First-principles data

According to DFT (LDA), FeV2O4 (Fd-3m) has an elastic constant C33 of 279 GPa, an elastic constant C44 of 36.9 GPa and an elastic constant C66 of 36.9 GPa.

At the optB88-vdW level, hcp Tm (P6_3/mmc) shows an elastic constant C33 of 95.3 GPa, an elastic constant C44 of 30.3 GPa and an elastic constant C66 of 30.7 GPa. When it is measured, the C33 is 81.5 GPa (ultrasonic velocities at room temperature) and the C44 is 28.2 GPa (ultrasonic velocities at room temperature).

According to PBE+U, MnV2O4 (Fd-3m) has an elastic constant C33 of 212 GPa, an elastic constant C44 of 72.3 GPa and an elastic constant C66 of 42.8 GPa.

According to vdW-DF2, H-phase Ti2CS has an elastic constant C33 of 311 GPa, an elastic constant C44 of 122 GPa and an elastic constant C66 of 102 GPa.

According to DFT-PBE, Ca4GdO(BO3)3 (Cm) has an elastic constant C33 of 153 GPa, an elastic constant C44 of 29.9 GPa and an elastic constant C66 of 49.1 GPa.

According to SCAN, rock-salt TiN (Fm-3m) has an elastic constant C33 of 634 GPa, an elastic constant C44 of 178 GPa and an elastic constant C66 of 178 GPa. In experiments on it, the C44 is 170 GPa (cubic).

According to LAK, SrGeO3 (Pm-3m) has an elastic constant C33 of 314 GPa, an elastic constant C44 of 166 GPa and an elastic constant C66 of 166 GPa.

At the r2SCAN+rVV10 level, α-NiS shows an elastic constant C33 of 185 GPa, an elastic constant C44 of 46.3 GPa and an elastic constant C66 of 58.1 GPa.

According to B3LYP, goslarite (ZnSO4·7H2O) has an elastic constant C33 of 32.2 GPa, an elastic constant C44 of 11.0 GPa and an elastic constant C66 of 17.8 GPa.

At the r2SCAN0 level, zinc-blende AlAs (F-43m) shows an elastic constant C33 of 124 GPa, an elastic constant C44 of 61.3 GPa and an elastic constant C66 of 61.3 GPa. In the lab, it shows a C44 of 57 GPa (zincblende, 298 K).

According to PBE+D3, rhombohedral Sb (R-3m) has an elastic constant C33 of 55.2 GPa, an elastic constant C44 of 46.3 GPa and an elastic constant C66 of 41.1 GPa. Measurements on Sb (R-3m) find a C33 of 44.5 GPa (single crystal, ultrasonic pulse echo), a C44 of 39.3 GPa (single crystal, 295 K) and a C66 of 34.2 GPa (single crystal, ultrasonic pulse echo).

According to optB88-vdW, half-Heusler LaPdBi has an elastic constant C33 of 125 GPa, an elastic constant C44 of 27.2 GPa and an elastic constant C66 of 27.2 GPa.

At the vdW-DF2 level, diamond cubic Si (Fd-3m) shows an elastic constant C33 of 144 GPa, an elastic constant C44 of 75.5 GPa and an elastic constant C66 of 75.5 GPa. Experiment gives it a C33 of 166.1 GPa (single crystal, sample axes, axes 1 and 2 not cube axes, laser ultrasonics group velocity) and a C44 of 79.6 GPa (diamond, single crystal, pure).

At the HSE06+D3 level, AlTi4N3 (P6_3/mmc) shows an elastic constant C33 of 449 GPa, an elastic constant C44 of 202 GPa and an elastic constant C66 of 183 GPa.

At the vdW-DF2 level, NaBrO3 (P2_13) shows an elastic constant C33 of 60.0 GPa, an elastic constant C44 of 16.9 GPa and an elastic constant C66 of 16.9 GPa. Experiment gives it a C44 of 15.1 GPa (single crystal, 298 K, ultrasonic).

According to revPBE+D3, Mg2Si (Fm-3m) has an elastic constant C33 of 129 GPa, an elastic constant C44 of 52.0 GPa and an elastic constant C66 of 52.0 GPa. In experiments on it, the C44 is 46.4 GPa.

At the optB88-vdW level, alpha-As2Te3 shows an elastic constant C33 of 41.6 GPa, an elastic constant C44 of 35.5 GPa and an elastic constant C66 of 11.0 GPa.

According to HSEsol, Bi12TiO20 (I23) has an elastic constant C33 of 135 GPa, an elastic constant C44 of 25.4 GPa and an elastic constant C66 of 25.4 GPa. In experiments on it, the C44 is 24 GPa (295 K).

At the r2SCANh level, A15 Mo3Si (Pm-3n) shows an elastic constant C33 of 525 GPa, an elastic constant C44 of 129 GPa and an elastic constant C66 of 129 GPa. Experimentally, Mo3Si (Pm-3n) has a C44 of 130 GPa (single crystal, nanoindentation).

At the BEEF-vdW level, hexagonal Ti5Si3 shows an elastic constant C33 of 275 GPa, an elastic constant C44 of 94.6 GPa and an elastic constant C66 of 87.2 GPa. In experiments on it, the C33 is 268 GPa (hexagonal Ti5Si3, 298 K), the C44 is 93 GPa (hexagonal Ti5Si3, 298 K) and the C66 is 89.3 GPa (single crystal, rectangular parallelepiped resonance).

According to r2SCAN+D3, GdAl2 (Fd-3m) has an elastic constant C33 of 185 GPa, an elastic constant C44 of 69.9 GPa and an elastic constant C66 of 69.9 GPa. Measurements on it find a C44 of 64.61 GPa (4 K, measured elastic constants).

According to vdW-DF-cx, CeCu2Si2 (I4/mmm) has an elastic constant C33 of 201 GPa, an elastic constant C44 of 93.8 GPa and an elastic constant C66 of 71.8 GPa.

At the revPBE level, rock-salt NiO shows an elastic constant C33 of 310 GPa, an elastic constant C44 of 58.5 GPa and an elastic constant C66 of 58.5 GPa. When it is measured, the C44 is 105 GPa (298 K, ultrasonic).

According to LAK, hausmannite (Mn3O4) has an elastic constant C33 of 159 GPa, an elastic constant C44 of 58.8 GPa and an elastic constant C66 of 31.3 GPa.